{"formula": "CaAs", "sg": "P-62m", "xc": "r2SCAN+rVV10", "average volume per atom [Å3/atom]": 26.0, "measured": "volume 26.39 Å³/atom (diffraction)"}
{"formula": "C1b MnPdSb", "xc": "r²SCAN", "heat of formation [eV/atom]": -0.24}
{"formula": "RbBi2F7", "sg": "Cm", "xc": "r2SCAN+rVV10", "heat of formation [eV/atom]": -2.73}
{"formula": "MnGeF6", "sg": "R-3", "xc": "r2SCAN+U", "magnetic moment [μB per atom]": 0.00}
{"formula": "Ti2FeCo3Si2", "sg": "Pn-3m", "xc": "r²SCAN", "calculated band gap [eV]": 0.00}
{"formula": "Sr3Hg", "sg": "Pnma", "xc": "PBE", "average volume per atom [Å3/atom]": 44.7}
{"formula": "LiEuO2", "sg": "P21/c", "xc": "r²SCAN", "heat of formation [eV/atom]": -2.68}
{"formula": "FrRbV2F6", "sg": "Fm-3m", "xc": "r2SCAN+U", "heat of formation [eV/atom]": -3.01}
{"formula": "Cu3ScSe3", "sg": "P-31m", "xc": "r²SCAN", "mass density [g cm⁻³]": 6.09, "energy above the lowest-energy combination of other phases [meV atom⁻¹]": 27, "E_coh per atom [eV/atom]": 4.11, "measured": "Cu3ScSe3 (trigonal, P-3): density 6.5 g/cm³ (X-ray)"}
{"formula": "Li2BaF4", "sg": "P2", "xc": "HSE06", "calculated Eg (direct) [eV]": 9.02}
{"formula": "CuZrF6", "sg": "P-1", "xc": "r2SCAN+rVV10", "max. atomic moment [Bohr magnetons]": 0.81, "net magnetization [T]": 0.00, "magnetic energy difference ΔE = E_other − EFM (lowest-energy other order) [meV per magnetic atom]": -1}
{"formula": "NaLiCu2S2", "sg": "P-42m", "xc": "HSE06", "calculated band gap [eV]": 1.92}